Computed values

sodium lithium thallium antimonide (NaLiTlSb) [R3m]
functional: PBEsol
remark: doubtful: it relaxed to a cell whose proportions differ from the given one's by over 8%; without LO-TO splitting
top zone-centre optical mode: 354 cm-1

CdSb2 [P43212]
functional: LDA
electron effective mass m*: 0.09 m_0

RbCu2VS4 [Ama2]
functional: LDA
calculated band gap E_g: 1.08 eV
measured: band gap = 1.45 eV (optical measurement)

GaAlBi2 [R3m]
functional: PET-OMat-S (machine-learned potential)
ΔE_f: 0.08 eV per atom

LaAlPAs [R3m]
functional: MACE-MPA-0+D3(BJ) (machine-learned potential)
minimum optical phonon frequency ω_min at the Γ point (imaginary modes negative): -34.94 cm-1

Ca6S5Se [C2/m], -3% uniaxial strain along [100], other dimensions held
functional: evGW0@r2SCAN
calculated direct gap E_g,dir: 4.935 eV

titanium tin tantalum selenide (TiSnTaSe6) [P3m1], -1% biaxial strain in the (10-10) plane
functional: r2SCAN+D3(BJ)
remark: without LO-TO splitting
top zone-centre optical mode: 304 cm-1

RbVOBr3Cl [P1]
functional: r2SCAN
S-wave velocity of the polycrystalline material: 1.260 km/s
θ_D from the mean sound velocity: 136.3 K